DFT results

Pb₂HfTiO₆ (P4/mmm)
functional: rSCAN
remark: doubtful
hole conductivity effective mass (directional harmonic mean): 0.482 m_e

RbZn₄As₃ (P4/mmm)
functional: PET-OMat-S (machine-learned potential)
remark: without LO-TO splitting
maximum zone-center phonon frequency (no LO-TO splitting): 212 cm-1

TiVF₆Cl₂ (Fm3̄m)
functional: PET-OMat-S (machine-learned potential)
average volume per atom: 13.4 Å3/atom

Zn₃S₂Se (I4̄m2)
functional: PBE
lowest optical phonon frequency at Γ (imaginary shown as negative): 72.26 cm-1

GeSiO4 (F-43m), on the lattice of SnSiO4
functional: r2SCAN
average electron effective mass: 0.38 m_e

HfTi5N6 (C2/m), +0.8% biaxial strain in the (010) plane
functional: LDA
near-Fermi-level density of states (DOS, window half-width ≈ 0.4 eV): 0.402 states/eV per atom
strain energy per atom: 2.271 meV/atom
average in-plane stress (tensile positive): 4.927 GPa

MnCuSb (F-43m)
functional: PBE
remark: not the ground state
calculated energy gap: 0.00 eV
experiment: band gap = 0 eV (a metal, no gap)

Sn2TeS (P4/mmm)
functional: PBEsol
average volume per atom: 28.2 Å3/atom

SnGe4Se3Te2 (R3m)
functional: mBJ
average electron effective mass: 0.40 m_e

ordered Ge₀.₇₅Si₀.₂₅ (P4̄m2), +2% uniaxial strain along [001]
functional: PBE
lowest optical phonon frequency at Γ (imaginary shown as negative): 83.65 cm-1

Ba₂HfO₄ (I4/mmm)
functional: PBE
ΔEf: -3.12 eV/atom

TaW (Cmmm), +3% uniaxial strain along [100]
functional: PBEsol
remark: without LO-TO splitting
maximum zone-center phonon frequency (no LO-TO splitting): 194 cm-1

ordered GaP₀.₅As₀.₅ (P3m1), at 1.5 GPa
functional: GW (G0W0@PBEsol)
calculated energy gap: 1.60 eV
experiment: GaP0.5As0.5 (alloy, F-43m) at ambient pressure: band gap = 2.0 eV (300 K)

hexagonal CdTe
functional: BLYP
calculated energy gap: 0.32 eV
experiment: CdTe (P63mc): band gap = 1.47 eV (film, UV-Vis absorption)

Ga5P3As2 (R3m), -3% uniaxial strain along [1-100]
functional: PET-OMat-S (machine-learned potential)
average volume per atom: 21.6 Å3/atom

ordered MnSe₀.₅Te₀.₅ (C222)
functional: LDA
hole conductivity effective mass (directional harmonic mean): 1.258 m_e
highest spin magnetic moment among all atomic sites: 4.404 μ_B

Li₂FeCoO₄ (P2/m)
functional: LDA
magnetic moment per atom: 0.12 μ_B/atom

TaSiAs (P4/nmm)
functional: PBE
lowest optical phonon frequency at Γ (imaginary shown as negative): 90.73 cm-1

Au₃Fe (C2/m)
functional: MACE-MPA-0 (machine-learned potential)
ΔEf: 0.14 eV/atom

perovskite Sc₃AlN
functional: r2SCAN
ΔEf: -1.22 eV/atom

GaP (R3̄m)
functional: LDA
remark: doubtful
orientationally averaged electronic relative permittivity εr,∞: 12.50
polarization-averaged long-wavelength refractive index: 3.536
experiment: GaP (F-43m): electronic permittivity = 8.998 (single crystal, 300 K, infrared optical measurement); GaP (sphalerite, F-43m): refractive index = 3.37

AuCo₂BiO₄ (C2/m), -3% biaxial strain in the (001) plane
functional: PBEsol
longest center-to-vertex distance in the Bi coordination polyhedron: 2.281 Å
εzz (z normal to the (001) plane): 2.547 %

Li₄NCl (R3̄m)
functional: LDA
orientationally averaged electronic relative permittivity εr,∞: 4.079

MgGeO3 (C2/m)
functional: PBEsol
average electron effective mass: 0.34 m_e